crystal & symmetry & case & method & remark & theoretical band gap [eV] & observed \\
\hline
AlAuB4 & P6/mmm & at 3 GPa & DFT (LDA) & - & 0.0 & - \\
tetragonal FePd$_9$Zn$_2$ & P4/mmm & - & MS-B86bl & - & 0.0 & - \\
Na2HgMnCl6 & R3 & spins ferromagnetic & hybrid DFT (HSE06) & - & 2.7 & - \\
Sr2CPNIBr & Pm & - & hybrid DFT (HSE06) & - & 3.8 & - \\
orthorhombic Hf$_4$TiMo & Amm2 & - & WC & - & 0.0 & - \\
tetragonal Li$_2$CN$_2$ & I4/mmm & - & HSE06@PBE & - & 4.8 & - \\
rhombohedral MnTiBr$_6$ & R$\bar{3}$ & - & DFT-PBEsol & - & 0.6 & - \\
monoclinic WMnSe$_4$ & C2/m & - & hybrid DFT (HSE06) & - & 0.0 & - \\
orthorhombic Au$_5$Co & Cmmm & NSP calculation & DFT (LDA) & - & 0.0 & - \\
orthorhombic Ti$_2$W$_2$Co$_2$NiPt & Cmmm & ε$_{biax}$ = +1% in the (001) plane, all other strains zero & vdW-DF-cx & - & 0.0 & - \\
orthorhombic TaVO$_5$ & Pmc2$_1$ & biaxially strained by +4.5% in the (001) plane & hybrid DFT (HSE06) & - & 2.6 & - \\
orthorhombic Mg$_2$AsSb$_3$ & Cmc2$_1$ & - & DFT (r2SCAN) & doubtful: the gap is so narrow that the bands may be crossed or inverted & 0.1 & - \\
monoclinic SnGe$_2$SeTe$_2$ & Cm & - & HSE06@PBE & - & 0.6 & - \\
tetragonal Zr$_3$Rh$_2$Pt & P4/mmm & - & hybrid DFT (HSE06) & - & 0.0 & - \\
orthorhombic W$_3$NbS$_6$Te$_2$ & Imm2 & constrained to the W$_3$VS$_6$Te$_2$ lattice & rev-vdW-DF2 & - & 0.0 & - \\
monoclinic C$_{20}$H$_{14}$N$_2$S$_6$ & P2$_1$/c & pressurized to 4.5 GPa & DD-RSH-CAM & - & 1.7 & - \\
hexagonal close-packed Ni & - & +2.25% shear, axes [0001] and [1$\bar{1}$00] & LAK & - & 0.0 & unstrained Ni (Fm-3m): band gap = 0 eV (a metal, no gap) \\
cubic Ba$_2$PbTiO$_6$ & Fm$\bar{3}$m & - & hybrid DFT (HSE06) & - & 2.9 & - \\
tetradymite-type Sb$_2$SeTe$_2$ & R$\bar{3}$m & - & HSEsol & - & 0.2 & band gap = 0.34 eV (296 K, optical transmission) \\
rhombohedral RuAgF$_6$ & R$\bar{3}$ & - & hybrid DFT (HSE06) & - & 2.4 & - \\
triclinic Rh$_4$BiP$_3$S$_4$ & P1 & ordered P1 structure with 42% unlike-atom pairs & B3PW91 & - & 2.0 & - \\
beta-Y$_2$Si$_2$O$_7$ & - & - & AM05 & - & 5.0 & - \\
Cu2Ga2S3Te & C2 & - & DFT-PBEsol & - & 0.6 & - \\
monoclinic KNaZnO$_2$ & C2/m & - & DFT (r2SCAN) & - & 2.1 & - \\